Formula & Space group & Case & Theory & Remark & Result & measured \\
\hline
chalcopyrite ZnSnAs₂ & - & - & optB86b-vdW & - & volume 25.6 Å³ per atom & volume = 25.04 Å³/atom (diffraction) \\
orthorhombic Tl₃PS₄ & Pnma & - & AM05 & - & lattice constant a 8.972 Å; lattice constant b 10.849 Å; lattice constant c 9.093 Å & a = 8.733, b = 10.849, c = 8.959 Å (diffraction, on the paper's own axes) \\
cubic CdIn₂S₄ & Fd3̄m & - & vdW-DF2 & - & volume 25.7 Å³ per atom & volume = 22.48 Å³/atom (diffraction) \\
Na3VB6O13 & P212121 & - & rVV10 & - & volume 10.7 Å³ per atom & volume = 10.77 Å³/atom (273 K, diffraction) \\
cubic LaPdBi & F4̄3m & - & r2SCAN0 & - & elastic constant C33 142 GPa; elastic constant C44 34.3 GPa; elastic constant C66 34.3 GPa & - \\
sanmartinite (ZnWO₄) & - & - & RPBE & it relaxed far from the starting structure; the highest polar mode's & TO phonon at Γ 860 cm⁻¹ & - \\
spinel Tm₂CdS₄ & - & - & r2SCAN0 & 4f levels left out & calculated band gap 3.11 eV & optical gap = 2.4 eV (spinel, approximate, optical absorption) \\
hexagonal Laves phase ZrAl₂ & - & - & LAK & - & volume 17.9 Å³ per atom & - \\
Ru2VSi & Fm-3m & - & DFT (PBEsol) & - & volume 12.7 Å³ per atom & - \\
monoclinic B₄C & Cm & - & PBE0 & - & lattice constant a 8.730 Å; lattice constant b 5.579 Å; lattice constant c 5.030 Å; cell angle β 118.82 degrees & - \\
monoclinic ZnB₁₂O₁₄(OH)₁₀ & P2₁/c & at the r2SCAN+rVV10 geometry & G0W0 and the Bethe-Salpeter equation, for the lowest exciton, which may be dark or indirect & - & calculated optical gap 8.18 eV & - \\
orthorhombic BiO(IO₃) & Pca2₁ & - & HSEsol & - & calculated band gap 3.65 eV & optical gap = 3.13 eV (orthorhombic, powder, 298 K, indirect, UV-vis diffuse reflectance) \\
EuSe2 & I4/mcm & - & B3LYP & - & spin moment of Eu 6.93 μB & - \\
ilmenite-type CoTiO₃ & - & - & BLYP & of the electrons alone, at long wavelengths & refractive index 3.60; birefringence 1.04 & - \\
body-centered cubic Nb & - & - & PBE+D3 & - & bulk modulus 183 GPa & bulk modulus = 170 GPa (bcc) \\
antifluorite Li2Se & Fm-3m & - & vdW-DF2 & - & calculated least direct gap 3.32 eV & - \\
half-Heusler TiNiSn & F-43m & - & vdW-DF2 & - & lattice constant a 6.086 Å & a = 5.93 Å (half-Heusler, MgAgAs type) \\
zinc-blende InAs & F4̄3m & - & revTPSS & - & longitudinal speed of sound 3.95 km/s; transverse speed of sound 2.14 km/s; Debye temperature 231 K & longitudinal speed of sound = 4.28 km/s, transverse speed of sound = 2.35 km/s, Debye temperature = 250 K \\
cubic BAs & - & r²SCAN-relaxed geometry & LC-ωPBE & - & calculated least direct gap 8.64 eV & smallest direct gap = 4.12 eV (298 K, ellipsometry) \\
orthorhombic Tb₄GaSbS₉ & Aea2 & - & revPBE+D3 & - & volume 21.1 Å³ per atom & volume = 21.94 Å³/atom (293 K, diffraction) \\
alpha-GeTe & - & - & vdW-DF-cx & - & calculated least direct gap 0.59 eV & - \\
cubic Tl₂O₃ & - & - & PBE+D3 & - & formation energy -0.71 eV per atom & formation enthalpy = -395 kJ/mol (C-M2O3 type, 298 K) \\
ferberite (FeWO₄) & - & r2SCAN+U relaxed structure & G₀W₀@r2SCAN+U & - & calculated band gap 1.66 eV & - \\
calcite-type FeBO₃ & R3̄c & - & HSEsol & - & calculated least direct gap 3.65 eV & - \\
tetragonal NbIr & P4/mmm & - & r2SCAN0 & - & lattice constant a 2.843 Å; lattice constant c 3.846 Å & a = 2.848, c = 3.863 Å (diffraction) \\
scheelite-type LiLuF₄ & - & - & vdW-DF-cx & - & formation energy -3.77 eV per atom & - \\
α-Fe₂O₃ & R3̄c & - & RPBE & - & bulk modulus 160 GPa & bulk modulus = 225 GPa (corundum type (alpha), single crystal, single-crystal XRD compression) \\
gamma-CuI & F4̄3m & - & SCAN & - & lattice constant a 6.001 Å & a = 6.15 Å (α (zincblende), high-temperature phase, stable 440-602 C, high-temperature X-ray diffraction) \\
tetragonal HgIn₂Te₄ & I4̄2m & - & rev-vdW-DF2 & - & volume 35.4 Å³ per atom & HgIn2Te4 (I-4): volume = 33.81 Å³/atom (diffraction) \\
Zn3P2S8 & P-4n2 & - & rVV10 & - & volume 21.7 Å³ per atom & volume = 21.31 Å³/atom (diffraction) \\
monoclinic Ba₂CuTeO₆ & C2/m & - & r2SCAN0 & in its own antiferromagnetic order & net magnetic moment 0.00 μB per atom & - \\
Nd2Zr2O7 & Fd-3m & - & DFT (PBE) & - & formation energy -3.42 eV per atom & formation enthalpy = -4122 kJ/mol (298 K) \\